First-principles data

## CoP2 [P21/c]
r²SCAN0 results
calculated band gap E$_{g}$: 1.71 eV
lab value: band gap = 0.34 eV (powder, temperature dependence of resistivity)

## Fe6AlAsN2 [I-42m], (100) surface, 10.4 Å film
r²SCAN results
remark: doubtful: it includes the strain energy of another functional's geometry
E$_{surf}$: 1.43 J m-2

## (11$\bar{2}$0)-oriented rhombohedral ordered In$_{0.5}$Al$_{0.5}$P surface [No. 160], 4.0 Å thick film
HSE06 results
calculated band gap E$_{g}$: 2.80 eV
lab value: In0.5Al0.5P (alloy, F-43m): smallest direct gap = 2.61 eV (film, 6e+17 carriers per cm³, p-type cladding layer in laser structure, photoreflectance)

## (100)-oriented tetragonal Cd$_{2}$Al$_{5}$ surface [No. 139], 7.4 Å thick film
PW91 results
vacuum work function: 3.77 eV

## trigonal TaSi$_{3}$C$_{4}$ [No. 156]
PBE results
average DOS within approximately ±0.4 eV of the Fermi level: 0.225 states/eV per atom

## orthorhombic RbAuSe [No. 63], neutral missing rubidium atom (v$_{\mathrm{Rb}}$), +1.6% biaxial strain in the (100) plane, 24-atom supercell
PBE+D3(BJ) results
remark: doubtful: the moment doesn't fit the electron count, so bands are partly filled on this k-mesh
calculated largest eigenvalue gap in the neighborhood of the Fermi level: 1.882 eV
calculated energy of the lowest unoccupied state relative to the highest occupied state: 0.000 eV

## InGaAlN3 [P3m1]
LDA results
average electron effective mass: 0.12 m0

## orthorhombic ordered ZnS$_{0.75}$Se$_{0.25}$ [No. 38]
MACE-MPA-0+D3(BJ) (machine-learned potential) results
E$_{form}$: -0.82 eV/atom